DFT results

According to PBE+D3(BJ), MgTl2As2 (R-3m) has an elastic tensor component C$_{33}$ of 74.49 GPa and an elastic tensor component C$_{44}$ of 6.45 GPa.

According to PBE+D3(BJ), wurtzite InP has an elastic tensor component C$_{33}$ of 128.4 GPa, an elastic tensor component C$_{44}$ of 25.47 GPa, a Poisson's ratio (Voigt–Reuss–Hill average) of 0.294, an empirical Vickers hardness estimate of 4.679 GPa, a polycrystalline longitudinal sound velocity of 4.737 km s⁻¹ and a v$_t$ (polycrystal) of 2.559 km s⁻¹. In experiments on InP (F-43m), the longitudinal speed of sound is 4.99 km/s and the transverse speed of sound is 3.1 km/s. In experiments on InP (sphalerite, F-43m), the Vickers hardness is 435 kgf/mm², or 4.27 GPa (square pyramid, H50 load). In experiments on InP (zincblende, F-43m), the Poisson's ratio is 0.369 (single crystal, 300 K, stress and transverse strain within {111} plane, from measured elastic constants, ultrasonic wave velocities).

According to DFT (LDA), geikielite (MgTiO$_3$) (R$\bar{3}$) has an elastic tensor component C$_{33}$ of 285.3 GPa, an elastic tensor component C$_{44}$ of 88.07 GPa, a Poisson's ratio (Voigt–Reuss–Hill average) of 0.283, a polycrystalline longitudinal sound velocity of 8.817 km s⁻¹, a v$_t$ (polycrystal) of 4.848 km s⁻¹ and a Debye temperature from elastic constants of 749.9 K. As measured, it has a longitudinal speed of sound of 8.38 km/s (ilmenite structure, polycrystal), a transverse speed of sound of 4.49 km/s (ilmenite structure, polycrystal) and a Debye temperature of 687 K (from elastic constants, from the density and sound velocities measured by Liebermann).

According to PBE+D3, ordered Cs$_{0.5}$Na$_{0.5}$F (P4/mmm) has an elastic tensor component C$_{33}$ of 61.39 GPa and an elastic tensor component C$_{44}$ of 10.84 GPa.

At the DFT-PBE level, ScGaO$_3$ (R32) shows an elastic tensor component C$_{33}$ of 271.3 GPa, an elastic tensor component C$_{44}$ of 69.02 GPa, a Poisson's ratio (Voigt–Reuss–Hill average) of 0.315, a polycrystalline longitudinal sound velocity of 7.653 km s⁻¹, a v$_t$ (polycrystal) of 3.979 km s⁻¹ and a Debye temperature from elastic constants of 595.0 K.

According to DFT-PBEsol, GaN has an elastic tensor component C$_{33}$ of 381.5 GPa, an elastic tensor component C$_{44}$ of 91.08 GPa, a Poisson's ratio (Voigt–Reuss–Hill average) of 0.262, an empirical Vickers hardness estimate of 16.12 GPa, a polycrystalline longitudinal sound velocity of 7.359 km s⁻¹ and a v$_t$ (polycrystal) of 4.180 km s⁻¹. When it is measured, the C33 is 379 GPa (wurtzite), the C44 is 105 GPa (wurtzite), the Poisson's ratio is 0.255 (isotropic average of measured elastic constants), the Knoop hardness is 10.8 GPa (wurtzite, 300 K), the longitudinal speed of sound is 7.799 km/s (single crystal, average of measured single-crystal elastic constants) and the transverse speed of sound is 4.44 km/s (from the single-crystal elastic constants).

According to GFN1-xTB (tight binding), PbSi$_2$N$_4$ (I$\bar{4}$2d) has an elastic tensor component C$_{33}$ of 196.5 GPa, an elastic tensor component C$_{44}$ of 79.54 GPa, a Poisson's ratio (Voigt–Reuss–Hill average) of 0.294, a polycrystalline longitudinal sound velocity of 6.054 km s⁻¹, a v$_t$ (polycrystal) of 3.271 km s⁻¹ and a Debye temperature from elastic constants of 467.8 K.

At the DFT-PBEsol level, ordered In$_{0.5}$Al$_{0.5}$P (P$\bar{4}$m2) shows an elastic tensor component C$_{33}$ of 107.2 GPa, an elastic tensor component C$_{44}$ of 49.60 GPa, a Poisson's ratio (Voigt–Reuss–Hill average) of 0.287, an empirical Vickers hardness estimate of 5.736 GPa, a polycrystalline longitudinal sound velocity of 5.847 km s⁻¹ and a v$_t$ (polycrystal) of 3.196 km s⁻¹.

At the DFT-PBE level, hexagonal diamond Sn shows an elastic tensor component C$_{33}$ of 78.31 GPa, an elastic tensor component C$_{44}$ of 17.39 GPa, a Poisson's ratio (Voigt–Reuss–Hill average) of 0.255, an empirical Vickers hardness estimate of 3.209 GPa, a polycrystalline longitudinal sound velocity of 3.469 km s⁻¹ and a v$_t$ (polycrystal) of 1.990 km s⁻¹. Experimentally, Sn (I41/amd) has a Poisson's ratio of 0.36, a longitudinal speed of sound of 3.32 km/s (polycrystal, 295 K) and a transverse speed of sound of 1594 m/s (293 K). Experimentally, Sn (bct, I41/amd) has a Vickers hardness of 5 kgf/mm² (annealed).

According to AM05, MgZr2As3Cl (P4/mmm) has an elastic tensor component C$_{33}$ of 201.3 GPa, an elastic tensor component C$_{44}$ of 26.62 GPa, a Poisson's ratio (Voigt–Reuss–Hill average) of 0.276, a polycrystalline longitudinal sound velocity of 5.366 km s⁻¹, a v$_t$ (polycrystal) of 2.983 km s⁻¹ and a Debye temperature from elastic constants of 354.8 K.

At the DFT-PBEsol level, Rb$_2$InGaSe$_4$ (I$\bar{4}$2m) shows an elastic tensor component C$_{33}$ of 76.87 GPa and an elastic tensor component C$_{44}$ of 10.35 GPa.

According to optB88-vdW, ordered W$_{0.5}$Mo$_{0.5}$S$_2$ (P$\bar{6}$m2) has an elastic tensor component C$_{33}$ of 52.71 GPa, an elastic tensor component C$_{44}$ of 13.79 GPa and a Poisson's ratio (Voigt–Reuss–Hill average) of 0.233.

According to GFN1-xTB (tight binding), Cu$_3$IBr$_2$ (P$\bar{3}$m1) has an elastic tensor component C$_{33}$ of 94.86 GPa and an elastic tensor component C$_{44}$ of 23.18 GPa.

According to GFN1-xTB (tight binding), TiMoS$_4$ (P$\bar{6}$m2) (remark: doubtful: it relaxed to a cell whose proportions differ from the given one's by over 8%) has an elastic tensor component C$_{33}$ of 80.14 GPa and an elastic tensor component C$_{44}$ of 3.80 GPa.

According to DFT-PBE, SnAl$_2$HfO$_6$ (P4/mmm) has an elastic tensor component C$_{33}$ of 312.3 GPa, an elastic tensor component C$_{44}$ of 126.3 GPa, a Poisson's ratio (Voigt–Reuss–Hill average) of 0.249, a polycrystalline longitudinal sound velocity of 6.947 km s⁻¹, a v$_t$ (polycrystal) of 4.018 km s⁻¹ and a Debye temperature from elastic constants of 610.0 K.

According to DFT-PBEsol, BaSrNI (R3m) has an elastic tensor component C$_{33}$ of 80.80 GPa, an elastic tensor component C$_{44}$ of 21.72 GPa, a Poisson's ratio (Voigt–Reuss–Hill average) of 0.280, a polycrystalline longitudinal sound velocity of 3.671 km s⁻¹, a v$_t$ (polycrystal) of 2.030 km s⁻¹ and a Debye temperature from elastic constants of 220.4 K.

According to DFT-PBEsol, HfTa$_2$C$_3$ (I4/mmm) has an elastic tensor component C$_{33}$ of 709.7 GPa and an elastic tensor component C$_{44}$ of 189.4 GPa.

According to rev-vdW-DF2, BP (P-6m2) has an elastic tensor component C$_{33}$ of 27.41 GPa, an elastic tensor component C$_{44}$ of 6.19 GPa and a Poisson's ratio (Voigt–Reuss–Hill average) of 0.231. Experiment gives BP (F-43m) a Poisson's ratio of 0.19.

At the DFT-PBE level, rutile GeO2 (P42/mnm) shows an elastic tensor component C$_{33}$ of 495.6 GPa, an elastic tensor component C$_{44}$ of 130.2 GPa, a Poisson's ratio (Voigt–Reuss–Hill average) of 0.248, a polycrystalline longitudinal sound velocity of 7.841 km s⁻¹, a v$_t$ (polycrystal) of 4.538 km s⁻¹ and a Debye temperature from elastic constants of 701.8 K. In the lab, it shows a C33 of 599.4 GPa (rutile structure, 298 K), a C44 of 161.5 GPa (single crystal, ultrasonics), a Poisson's ratio of 0.256 (rutile, 293 K, Hill average of single-crystal elastic constants, ultrasonic pulse), a longitudinal speed of sound of 8.56 km/s (rutile, 298 K), a transverse speed of sound of 4.85 km/s (rutile, polycrystal) and a Debye temperature of 870 K (tetragonal).

According to DFT-PBEsol, NaAgCl$_2$ (R3m) has an elastic tensor component C$_{33}$ of 30.67 GPa, an elastic tensor component C$_{44}$ of 1.91 GPa, a Poisson's ratio (Voigt–Reuss–Hill average) of 0.448, a polycrystalline longitudinal sound velocity of 3.109 km s⁻¹, a v$_t$ (polycrystal) of 0.951 km s⁻¹ and a Debye temperature from elastic constants of 107.3 K.

At the GFN1-xTB (tight binding) level, NbW$_3$S$_7$Se (P3m1) shows an elastic tensor component C$_{33}$ of 86.67 GPa and an elastic tensor component C$_{44}$ of 6.20 GPa.

According to PBE+D3(BJ), B$_2$AsSb (P$\bar{4}$m2) has an elastic tensor component C$_{33}$ of 228.0 GPa, an elastic tensor component C$_{44}$ of 123.2 GPa, a Poisson's ratio (Voigt–Reuss–Hill average) of 0.153, an empirical Vickers hardness estimate of 15.79 GPa, a polycrystalline longitudinal sound velocity of 6.645 km s⁻¹ and a v$_t$ (polycrystal) of 4.252 km s⁻¹.

At the DFT-PBE level, ZnTlGaO$_4$ (R3m) (using the ZnTlAlO$_4$ cell parameters) shows an elastic tensor component C$_{33}$ of 250.5 GPa, an elastic tensor component C$_{44}$ of 45.39 GPa, a Poisson's ratio (Voigt–Reuss–Hill average) of 0.378, a polycrystalline longitudinal sound velocity of 5.442 km s⁻¹, a v$_t$ (polycrystal) of 2.412 km s⁻¹ and a Debye temperature from elastic constants of 352.0 K.

At the PBE+D3(BJ) level, NaInI$_4$ (P3m1) shows an elastic tensor component C$_{33}$ of 31.14 GPa and an elastic tensor component C$_{44}$ of 6.23 GPa.

At the revPBE+D3(BJ) level, Cd$_3$Hg$_2$S$_4$Se (R3m) shows an elastic tensor component C$_{33}$ of 82.98 GPa, an elastic tensor component C$_{44}$ of 10.31 GPa, a Poisson's ratio (Voigt–Reuss–Hill average) of 0.398, a polycrystalline longitudinal sound velocity of 3.479 km s⁻¹, a v$_t$ (polycrystal) of 1.431 km s⁻¹ and a Debye temperature from elastic constants of 162.8 K.

At the DFT-PBE level, ordered Sc$_{0.5}$In$_{0.5}$N (P4/mmm) shows an elastic tensor component C$_{33}$ of 275.7 GPa and an elastic tensor component C$_{44}$ of 125.7 GPa.

According to PBE+D3(BJ), 1T-HfSe$_2$ (P$\bar{3}$m1) has an elastic tensor component C$_{33}$ of 46.73 GPa, an elastic tensor component C$_{44}$ of 14.35 GPa and a Poisson's ratio (Voigt–Reuss–Hill average) of 0.205.

At the rVV10 level, GeSc$_2$Te$_4$ (R$\bar{3}$m) shows an elastic tensor component C$_{33}$ of 51.49 GPa, an elastic tensor component C$_{44}$ of 14.90 GPa and a Poisson's ratio (Voigt–Reuss–Hill average) of 0.260.

At the PBE+rVV10L level, wurtzite CdTe (P63mc) shows an elastic tensor component C$_{33}$ of 65.50 GPa, an elastic tensor component C$_{44}$ of 10.12 GPa, a Poisson's ratio (Voigt–Reuss–Hill average) of 0.356, a polycrystalline longitudinal sound velocity of 3.101 km s⁻¹, a v$_t$ (polycrystal) of 1.467 km s⁻¹ and a Debye temperature from elastic constants of 149.6 K. When CdTe (F-43m) is measured, the Debye temperature is 158 K (from elastic constants, from measured elastic constants). When CdTe (zincblende, F-43m) is measured, the Poisson's ratio is 0.41, the longitudinal speed of sound is 3.35 km/s and the transverse speed of sound is 1.7 km/s (300 K).

According to DFT (LDA), WZ AlAs has an elastic tensor component C$_{33}$ of 154.8 GPa, an elastic tensor component C$_{44}$ of 33.94 GPa, a Poisson's ratio (Voigt–Reuss–Hill average) of 0.265, an empirical Vickers hardness estimate of 6.273 GPa, a polycrystalline longitudinal sound velocity of 5.853 km s⁻¹ and a v$_t$ (polycrystal) of 3.310 km s⁻¹. Measurements on AlAs (F-43m) find a longitudinal speed of sound of 5.7 km/s (approximate, derived from GaAs/AlAs superlattice line frequencies with elastic model, along growth axis, Raman folded acoustic phonons). Measurements on AlAs (zincblende, F-43m) find a Poisson's ratio of 0.26 and a Vickers hardness of 5 GPa.

At the DFT-PBEsol level, Hf3AlC2 (P63/mmc) (on the lattice of Ti3AlC2) shows an elastic tensor component C$_{33}$ of 516.5 GPa, an elastic tensor component C$_{44}$ of 198.4 GPa, a Poisson's ratio (Voigt–Reuss–Hill average) of 0.267, a polycrystalline longitudinal sound velocity of 6.581 km s⁻¹, a v$_t$ (polycrystal) of 3.710 km s⁻¹ and a Debye temperature from elastic constants of 530.5 K.

At the DFT-PBEsol level, SrAl$_2$HfO$_6$ (P4/mmm) shows an elastic tensor component C$_{33}$ of 385.2 GPa, an elastic tensor component C$_{44}$ of 147.4 GPa, a Poisson's ratio (Voigt–Reuss–Hill average) of 0.223, a polycrystalline longitudinal sound velocity of 7.559 km s⁻¹, a v$_t$ (polycrystal) of 4.513 km s⁻¹ and a Debye temperature from elastic constants of 691.4 K.